Simulation summary

| Formula | Symmetry | Method | B_0 [GPa] | observed |
|---|---|---|---|---|
| vanadium cobalt nickel silicide (V₂CoNi₂Si₄) | P3m1 | DFT (PBEsol) | 179 | - |
| Sc-Pd-Au compound ScPd₃Au₃ | R-3 | PET-MAD-S 1.6 (machine-learned potential) | 128 | - |
| ordered ZnSi₀.₅Ge₀.₅P₂ | I-4 | DFT (PBEsol) | 88 | - |
| MgCd4O5 | I4/m | MACE-MPA-0 (machine-learned potential) | 125 | - |
| lead zirconium tin oxide (Pb₂ZrSnO₆) | R3 | DFT (PBEsol) | 127 | - |
| zirconium cobalt silicide (ZrCoSi) | P4/nmm | MACE-MPA-0 (machine-learned potential) | 172 | - |
| cobalt nickel oxide (Co₃NiO₈) | R-3m | rVV10 | 80 | - |
| Zr-Co-Ni-Al compound Zr₃CoNi₂Al₃ | P-62m | SevenNet-0 (machine-learned potential) | 118 | - |
| sodium silver aluminum selenide (NaAgAl₂Se₄) | I-4 | MACE-MPA-0+D3(BJ) (machine-learned potential) | 44 | - |
| Ru-Co-Ni compound RuCo₄Ni | Amm2 | MACE-MPA-0 (machine-learned potential) | 215 | - |
| calcium platinum germanide (CaPtGe) | P2₁3 | DFT (PBEsol) | 80 | - |
| ordered Mg₂Sn₀.₅Ge₀.₅O₄ | F-43m | DFT (r2SCAN) | 167 | - |
| AgRb₂Br₃Cl | Amm2 | PET-OMat-S (machine-learned potential) | 9 | - |
| ordered Sc₃Mg₀.₅Zn₀.₅O | Fm-3m | SevenNet-l3i5 (machine-learned potential) | 105 | - |
| chalcopyrite CdSiSb₂ | - | PET-OMat-S+D3(BJ) (machine-learned potential) | 49 | - |
| calcium lead telluride (CaPbTe₂) | P4/mmm | MACE-MPA-0 (machine-learned potential) | 37 | - |
| In-Au-Cu-Bi compound InAuCuBi | P3m1 | PET-MAD-S 1.6 (machine-learned potential) | 80 | - |
| strontium silver telluride (SrAg₂Te₂) | I4/mmm | PET-OMAD-S (machine-learned potential) | 50 | - |
| Ag-Au-Sn compound Ag₇AuSn | Imm2 | DFT (r2SCAN) | 101 | - |
| titanium zirconium nickel silicide (Ti₂ZrNi₄Si₄) | Immm | DFT (PBEsol) | 189 | - |
| Pd-Ag-Au-Zn compound Pd₄Ag₃AuZn₂ | Amm2 | PET-OMAD-S (machine-learned potential) | 147 | - |
| cobalt zinc germanide (Co₃Zn₂Ge₂) | R-3m | DFT (PBEsol) | 165 | - |
| Mg-Ga-Al compound MgGa₆Al | P4/mmm | DFT (PBEsol) | 60 | - |
| copper indium diselenide (CuInSe₂) | C2 | PET-MAD-S 1.6+D3(BJ) (machine-learned potential) | 28 | CuInSe2 (I-42d): bulk modulus = 72 GPa (X-ray diffraction in a diamond anvil cell) |
| Sc-Co-Al compound Sc₂Co₃Al | P6₃/mmc | DFT (r2SCAN) | 148 | - |
| titanium zinc nitride (Ti₃Zn₂N) | P4₁32 | PET-MAD-S 1.6 (machine-learned potential) | 156 | - |
| Sc-Rh-Al-Sn compound Sc₃RhAl₃Sn₂ | P-62m | DFT (PBEsol) | 95 | - |
| SnSi₄C | Imm2 | PET-MAD-S 1.6 (machine-learned potential) | 100 | - |
| ordered Cs₀.₅Rb₀.₅SrSb | P4mm | hybrid DFT (HSE06) | 16 | - |
| WPt6Cu5 | Cmmm | SevenNet-l3i5 (machine-learned potential) | 192 | - |
| Sc-Ni-Li-Al compound ScNiLiAl | Imm2 | DFT (PBEsol) | 95 | - |
| YLuTa2O8 | C2 | SevenNet-l3i5 (machine-learned potential) | 151 | - |